* Ge7Se6Te (space group C2/m, No. 12), at 4.5 GPa: LDA cell volume per atom 20.4 Å³ per atom
* CdZn2Te3 (space group P3m1), +2% uniaxial strain along [1-100]: GGA-PBE theoretical energy gap 0.65 eV
* BaCaHf2O6 (space group Pm): SevenNet-l3i5 (machine-learned potential) minimum optical phonon frequency ω_min at the Γ point (imaginary modes negative) 55.05 cm^-1
* zinc metavanadate (space group C2, No. 5), +1.6% biaxial strain in the (001) plane: GGA-PBE (remark: doubtful: this method may have relaxed the cell to another structure than the given one) m_h* (harmonic average over directions) 2.260 m_e, E_strained − E_unstrained 1.963 meV/atom, average of the two in-plane principal stresses (tension taken as positive) 1.427 GPa
* NaRhPtBi (space group F-43m): MACE-MPA-0 (machine-learned potential) c11 92.28 GPa, c12 99.77 GPa, c44 50.55 GPa
* hexagonal-diamond Ge (space group P63/mmc), +2.4% uniaxial strain along [11-20], other dimensions held: Tersoff (force field) (remark: without LO-TO splitting) highest-frequency Γ mode without LO–TO splitting 323 cm^-1; vs lab value: unstrained Ge (4-layer polytype, P63/mmc): highest zone-centre phonon 299 cm⁻¹ (powder, Raman)
* BaAl2HfO6 (space group R32, No. 155): GGA-PBEsol cell volume per atom 10.8 Å³ per atom
* Mg2AsI (space group R3m, No. 160): optB88-vdW (remark: doubtful) m_h* (harmonic average over directions) 0.359 m_e